## Y3Bi5O8I4Br4 (Cmm2)
r2SCAN+rVV10 results
volume: 22.4 Å³/atom

## GdSc22AlTe12S24 (Pmm2)
r2SCAN+rVV10 results
volume: 25.1 Å³/atom

## V3WTe2 (C2/m)
GGA-PBEsol results
volume: 17.3 Å³/atom

## monoclinic gadolinia (C2/m)
r²SCAN results
volume: 14.5 Å³/atom
experiment: Gd2O3 (Ia-3): volume 15.70 Å³/atom (diffraction)

## Ba24In15SbP32 (P1)
r²SCAN results
volume: 30.5 Å³/atom

## YZr3N4 (Pm-3m)
r²SCAN results
volume: 12.6 Å³/atom

## Li7Ag32AuF40 (P1)
r²SCAN results
volume: 13.1 Å³/atom

## LiSc2Ti2N5 (P-1)
HSE results
volume: 10.1 Å³/atom

## β-lithium orthotantalate
r²SCAN results
volume: 9.3 Å³/atom
experiment: volume 9.43 Å³/atom (293 K, diffraction)

## Cd11Zn4InPTe15 (Cm)
HSEsol results
volume: 31.8 Å³/atom

## Al7Sb2Te8 (P1)
r2SCAN+rVV10 results
volume: 31.6 Å³/atom

## Bi2CdO4 (P2_1/c)
r2SCAN+rVV10 results
volume: 16.5 Å³/atom
experiment: Bi2CdO4 (I41/amd): volume 17.49 Å³/atom (293 K, diffraction)

## ZnIn14TcO24 (P-1)
r²SCAN results
volume: 12.9 Å³/atom

## SrY3Sc4S8 (P2/m)
r²SCAN results
volume: 19.9 Å³/atom

## Sr3SnS (Pnma)
r2SCAN+rVV10 results
volume: 35.1 Å³/atom

## MnHfTi4O12 (Cmmm)
r2SCAN+U results
volume: 10.6 Å³/atom

## La3AsTe3 (Pnma)
r2SCAN+rVV10 results
volume: 33.3 Å³/atom

## Li2BiSbS4 (Pmn2_1)
r2SCAN+D4 results
volume: 22.6 Å³/atom

## NaInI3 (R-3)
r2SCAN+rVV10 results
volume: 39.0 Å³/atom

## ZnSc(PO4)F2 (Pna2_1)
HSE results
volume: 11.7 Å³/atom

## Ruddlesden-Popper Sr2ZrO4
r²SCAN results
volume: 15.5 Å³/atom

## Co2Se3 (Pbcn)
r2SCAN+rVV10 results
volume: 15.8 Å³/atom

## HoTe2 (Pnnm)
r²SCAN results
volume: 34.8 Å³/atom

## Al4Sb2Te2Se (Cm)
r2SCAN+rVV10 results
volume: 29.9 Å³/atom